First-principles data

With DD-r2SCANH, we obtain for Al₄CN₂O (I4̄2m, #121) (at 3 GPa) a computed Eg (direct) of 4.325 eV.
Calculations on RbSiH₂ (C2, #5) with DFT (PBEsol) yield a static relative permittivity of 5.9.
Calculations on wurtzite CdS (+4.5% biaxial strain in the (0001) plane) with Stillinger-Weber (force field) yield a volume of 26.5 A^3/atom. As measured, unstrained CdS (P63mc) has a volume of 25.12 Å³/atom (diffraction).
Calculations on Pd₃MgIn₂ (P3̄m1, #164) with AM05 yield an electronic DOS in a window of about ±0.4 eV centered on the Fermi energy of 0.354 states/eV per atom and a PdIn–PdMg mixing energy (Pm3̄m endmembers as reference) of -47.58 meV atom⁻¹.
Calculations on BeCdSSe (Pmc21) with PET-MAD-S 1.6 (machine-learned potential) yield a volume of 20.7 A^3/atom.
Calculations on HfTi4Mn (C2/m) with DFT (r2SCAN) (remark: without LO-TO splitting) yield a highest phonon wavenumber at q = 0 (without LO–TO splitting) of 298 1/cm.
Calculations on ordered Mg₀.₄Cd₀.₆Te (R3̄m, #166) with optB88-vdW yield a volume of 27.8 A^3/atom.
Calculations on Ba4O3 (P-43m) with DFT-LDA yield a volume of 29.9 A^3/atom.
With DFT-LDA, we obtain for Ti₃MoCu₂ (P4/mmm, #123) an electronic DOS in a window of about ±0.2 eV centered on the Fermi energy of 1.192 states/eV per atom.
Calculations on YAlO₃ (Imma, #74) (-3% uniaxial strain along [100], other dimensions held) with DFT (r2SCAN) yield an average distance from each atom to its closest neighbor of 1.939 Å, a min. Y–1NN distance of 2.226 Å and a longest Y–neighbour distance in the first coordination sphere of 2.329 Å.
Calculations on Zr₂MgIn (Cmmm, #65) with revTPSS yield an E_f of -0.20 eV/atom.
With DFT (PBEsol), we obtain for ordered In₀.₅Ga₀.₅Sb (P3m1, #156) a volume of 31.6 A^3/atom.
With SevenNet-l3i5 (machine-learned potential), we obtain for Mg₂ZnO₃ (Immm, #71) a volume of 10.9 A^3/atom.
Calculations on Pt₄Ni (C2/m, #12) with optPBE-vdW yield a net magnetic moment μ of 0.30 μ_B/atom.
With DFT (r2SCAN), we obtain for ordered Ga₀.₈Al₀.₂N (I4̄m2, #119) a D_calc of 5.584 g/cm³, an average distance from each atom to its closest neighbor of 1.931 Å, a length of lattice vector a of 3.164 Å, a lattice parameter c of 22.33 Å and a Ga-site bond length averaged over the 4 nearest neighbours of 1.946 Å.
With DFT (r2SCAN), we obtain for Sr₂Ca₂Bi₂S (I4/mmm, #139) (-4.5% uniaxial strain along [001], other dimensions held) an elastic strain energy of 21.18 meV atom⁻¹ and a uniaxial stress (+ tensile, − compressive) of -4.748 GPa.
Calculations on TiSnS₄ (P3̄m1, #164) (+0.75% biaxial strain in the (0001) plane) with PBEsol on HSE06 bands+SOC yield a direction-averaged μe at 300 K of 14.59 cm² V⁻¹ s⁻¹, an average electron mobility in the strained plane at 300 K of 19.78 cm² V⁻¹ s⁻¹, an electron mobility perpendicular to the strained plane at 300 K of 4.217 cm² V⁻¹ s⁻¹, a directionally averaged hole mobility at 300 K of 20.35 cm² V⁻¹ s⁻¹, a mean in-plane hole mobility at 300 K (plane of strain) of 13.41 cm² V⁻¹ s⁻¹ and an out-of-plane hole mobility at 300 K (normal to the strain plane) of 34.24 cm² V⁻¹ s⁻¹.
Calculations on YSc₂AlN₄ (Pm, #6) with hybrid DFT (HSE06) yield a computed bandgap energy of 2.83 eV.
Calculations on Sc₃SnTe₂ (Immm, #71) with DFT (r2SCAN) yield a volume of 25.6 A^3/atom.
Calculations on ordered Mg₀.₈Hg₀.₂Te (R3m, #160) with DFT (r2SCAN) yield a volume of 34.1 A^3/atom.
With hybrid DFT (HSE06), we obtain for La₃LuSe₄F₄ (Imm2, #44) a max. Γ phonon freq. (computed cell) of 420.9 1/cm and a LuSeF–LaSeF mixing energy (Cmcm endmembers as reference) of 21.98 meV atom⁻¹.
With DFT (r2SCAN), we obtain for Pb₃Sn₂S₃Se₂ (R3m, #160) (remark: without LO-TO splitting) a highest phonon wavenumber at q = 0 (without LO–TO splitting) of 229 1/cm.
With DFT (r2SCAN), we obtain for CaPt3Al2 (P6/mmm) a D_calc of 10.66 g/cm³, an average distance from each atom to its closest neighbor of 2.647 Å, a length of lattice vector a of 5.603 Å, a lattice parameter c of 3.891 Å and a Pt–neighbour distance averaged over the 8 closest atoms of 2.666 Å.
Calculations on InGa₂BAs₄ (Pmm2, #25) with MACE-MPA-0 (machine-learned potential) (remark: without LO-TO splitting) yield a highest phonon wavenumber at q = 0 (without LO–TO splitting) of 393 1/cm.
With r2SCAN+SOC, we obtain for Co₂PdSn₄ (R3̄m, #166) (+2.25% biaxial strain in the (0001) plane, other dimensions held) an electronic DOS in a window of about ±0.2 eV centered on the Fermi energy of 0.637 states/eV per atom, an elastic strain energy of 14.71 meV atom⁻¹ and an average in-plane normal stress (+ tensile, − compressive) of 5.279 GPa.
Calculations on ordered Cd₀.₂Mg₀.₈S₀.₈Se₀.₂ (I4̄m2, #119) with SCAN+rVV10 yield a computed bandgap energy of 3.13 eV.
With DFT-LDA, we obtain for YAu2Tl (Fm-3m) a minimum optical phonon frequency ω_min at the Γ point (imaginary modes negative) of 73.94 1/cm.
With DFT (PBEsol), we obtain for Ba₂Bi₂O₂S₃ (C2/m, #12) a minimum optical phonon frequency ω_min at the Γ point (imaginary modes negative) of 49.20 1/cm, a relative permittivity εr (electronic contribution, averaged over directions) of 7.906 and an orientationally averaged refractive index in the long-wavelength limit of 2.812.
With OFR2, we obtain for MoVSi (P4/nmm, #129) an E_f of -0.38 eV/atom.
Calculations on Ga₂Se₂S (Cm, #8) with r2SCAN+D3(BJ) yield a min. S–1NN distance of 2.302 Å and a longest S–neighbour distance in the first coordination sphere of 2.615 Å.
With BEEF-vdW, we obtain for ordered Mg₀.₅Cd₁.₅Pd₃Si (R3m, #160) an electronic DOS in a window of about ±0.4 eV centered on the Fermi energy of 0.305 states/eV per atom.
Calculations on Y₂OH₄ (R3̄m, #166) with HSEsol yield a me* of 0.82 m0.